First-principles data

Compound; Symmetry; Theory; Mean atomic volume [Å³ per atom]; expt.
CaNiGa; P4/nmm, tetragonal; DFT-r2SCAN; 19.8; -
ordered Na₁.₅Li₀.₅MnO₃; C2/m, monoclinic; r2SCAN+U; 9.9; -
La₃Rh₂Pd₂Sn₄; Immm, orthorhombic; DFT-r2SCAN; 24.2; -
Sn₂NbCl₈; C2/m, monoclinic; r2SCAN+rVV10; 27.9; -
InSb₃Te₆; P2₁/m, monoclinic; r2SCAN+rVV10; 34.1; -
Fe₂Pt₂Cu; C2/m, monoclinic; DFT-r2SCAN; 13.6; -
Mn3Pd12Au; P4/mmm; DFT-r2SCAN; 15.0; -
Mn5Al2SiB2; P4/mbm; DFT-r2SCAN; 10.7; -
Sc4RhZnGa2; R-3m; DFT-r2SCAN; 18.1; -
Tl2BeSiTe4; I-42m; r2SCAN+rVV10; 29.2; -
K₂PbCl₈; C2/m, monoclinic; r2SCAN+rVV10; 32.1; -
Na4La3ScTe8; R-3m; r2SCAN+rVV10; 32.8; -
LaNpO₂Te; Cmcm, orthorhombic; DFT-r2SCAN; 21.6; -
VZnAl₂; P4/mmm, tetragonal; DFT-r2SCAN; 14.4; -
V₃Zn₄; P6₃/m, hexagonal; DFT-r2SCAN; 14.0; -
Hf₆Zn₅Al; Immm, orthorhombic; DFT-r2SCAN; 17.8; -
Hf₅Fe₆Al; Immm, orthorhombic; DFT-r2SCAN; 14.6; -
Rb₃Ce₂MnS₆; C2/m, monoclinic; r2SCAN+rVV10; 27.1; -
BaCuCo2F8; P-1; r2SCAN+U; 14.5; -
MnPd₅Pt₆; Immm, orthorhombic; DFT-r2SCAN; 15.0; -
Mn9S8; Fm-3m; DFT-r2SCAN; 19.4; -
As₂S₃; R3̄m, rhombohedral; r2SCAN+rVV10; 20.4; As2S3 (P21/c): volume 23.38 Å³/atom (diffraction)
Pd₈Al₂Te; C2/m, monoclinic; DFT-r2SCAN; 15.7; -
CoSi₆₄; R3̄m, rhombohedral; DFT-r2SCAN; 19.9; -